Bi2SbGaTe6 (Cm), +1.5% biaxial strain in the (100) plane; rev-vdW-DF2; V/N 33 A^3/atom
HgZnSeTe (P3m1, #156); RPBE; V/N 31 A^3/atom
Mg2Hg4Se3Te3 (P3m1, #156); PBEsol; V/N 31 A^3/atom
Ti3Nb2Ru5 (P2/m), -0.8% uniaxial strain along [100]; r2SCAN; V/N 15 A^3/atom
β-GaS (P6_3/mmc, #194), (0001)-plane biaxial strain: -2.25%; PBE+D3(BJ); V/N 21 A^3/atom [measured: unstrained GaS (P63/mmc): volume 21.57 Å³/atom (diffraction)]
TlBiS2 (R-3m), -3.6% uniaxial strain along [11-20]; PBEsol; V/N 26 A^3/atom [measured: unstrained TlBiS2 (R-3m): volume 26.59 Å³/atom (295 K, diffraction)]
C15 NaPt2 (Fd-3m); r2SCAN; V/N 18 A^3/atom [measured: volume 17.45 Å³/atom (diffraction)]
ordered Hg0.5Zn0.5Se (P6_3mc, #186); PBEsol; V/N 26 A^3/atom